berlinite-type GaPO4: calculated and measured properties

C33
- calculated, r2SCAN meta-GGA: 105 GPa
- measured: 102.13 GPa (alpha-quartz type, single crystal, 298 K)
- measured: 102.1 GPa (experiment quoted from Wallnöfer et al.)
- measured: 103.9 GPa (single crystal, Brillouin scattering)

Electronic dielectric constant
- calculated, r2SCAN meta-GGA: 2.6
- calculated, DFT (PBEsol): 2.73
- calculated, r2SCAN shifted to the HSE06 gap: 2.53
- calculated, DFT (PBE): 2.677
- calculated, HSE06 hybrid DFT: 2.53
- calculated, DFT-LDA: 2.781
- measured: 2.57 (optical)

C44
- calculated, r2SCAN meta-GGA: 37.3 GPa
- measured: 38.01 GPa (single crystal, Brillouin scattering)

Band gap
- calculated, evGW0: 8.71 eV
- calculated, BLYP: 4.39 eV
- calculated, AM05: 4.59 eV
- calculated, r2SCAN meta-GGA: 5.41 eV
- calculated, PBE+D3(BJ): 4.35 eV
- calculated, DFT (PBE): 4.41 eV
- calculated, DFT-LDA: 4.27 eV
- calculated, r2SCAN+D3(BJ)-ATM: 5.45 eV
- calculated, HSE06 hybrid DFT: 6.68 eV
- calculated, DFT (PBEsol): 4.57 eV
- calculated, GLLB-SC: 7.65 eV
- calculated, GW (G0W0@r2SCAN): 8.31 eV
- calculated, rSCAN: 5.01 eV
- calculated, G0W0@r2SCAN: 8.32 eV
- measured: 7.1 eV

C11
- calculated, r2SCAN meta-GGA: 66.4 GPa
- measured: 66.6 GPa (experiment quoted from Wallnöfer et al.)
- measured: 66.58 GPa (alpha-quartz type, single crystal, 298 K)
- measured: 63.84 GPa (single crystal, 298 K, piezoelectric resonance)

Volume
- calculated, DFT-LDA: 12.31 Å³/atom
- calculated, MACE-MPA-0+D3(BJ) (machine-learned potential): 13.02 Å³/atom
- calculated, SevenNet-0+D3(BJ) (machine-learned potential): 12.95 Å³/atom
- calculated, DFT (PBE): 13.59 Å³/atom
- calculated, HSE06 hybrid DFT: 13.32 Å³/atom
- calculated, PBE+D3(BJ): 12.8 Å³/atom
- calculated, PET-OMAD-S (machine-learned potential): 12.99 Å³/atom
- calculated, r2SCAN+rVV10: 12.46 Å³/atom
- calculated, r2SCAN meta-GGA: 12.83 Å³/atom
- calculated, PBE+D3: 12.9 Å³/atom
- calculated, r2SCAN+D3(BJ)-ATM: 12.61 Å³/atom
- calculated, DFT (PBEsol): 12.95 Å³/atom
- calculated, SevenNet-l3i5 (machine-learned potential): 13.58 Å³/atom
- calculated, SevenNet-0 (machine-learned potential): 13.67 Å³/atom
- measured: 12.60 Å³/atom (173 K, diffraction)

Static dielectric constant
- calculated, DFT (PBEsol): 5.856
- calculated, DFT (PBE): 5.841
- calculated, r2SCAN meta-GGA: 5.56
- calculated, DFT-LDA: 5.942
- measured: 6.1 (low-temperature form, point group 32, single crystal, along a, 298 K, unclamped, at 1 kHz)
- measured: 6.6 (along c, constant stress)
- measured: 5.8 (alpha-quartz type, single crystal, in the basal plane, 298 K, clamped)
- measured: 6.2 (single crystal, in the basal plane, 293 K, dielectric measurement at 50 kHz)

C12
- calculated, r2SCAN meta-GGA: 21.9 GPa
- measured: 21.81 GPa (alpha-quartz type, single crystal, 298 K)
- measured: 21.04 GPa (single crystal, Brillouin scattering)
- measured: 21.8 GPa (experiment quoted from Wallnöfer et al.)

Density
- calculated, DFT-LDA: 3.702 g/cm³
- calculated, r2SCAN meta-GGA: 3.55 g/cm³
- calculated, DFT (PBEsol): 3.518 g/cm³
- calculated, HSE06 hybrid DFT: 3.42 g/cm³
- calculated, DFT (PBE): 3.353 g/cm³
- calculated, HSEsol: 3.55 g/cm³
- calculated, r2SCAN+rVV10: 3.66 g/cm³
- measured: 3.54 g/cm³ (trigonal (quartz form), X-ray density)
- measured: 3570 kg/m³, or 3.57 g/cm³

Lattice constant c
- calculated, DFT (PBE): 11.26 Å
- calculated, DFT-LDA: 10.96 Å
- calculated, DFT (PBEsol): 11.11 Å
- calculated, r2SCAN meta-GGA: 11.08 Å
- measured: 11.051 Å (291 K, powder X-ray diffraction)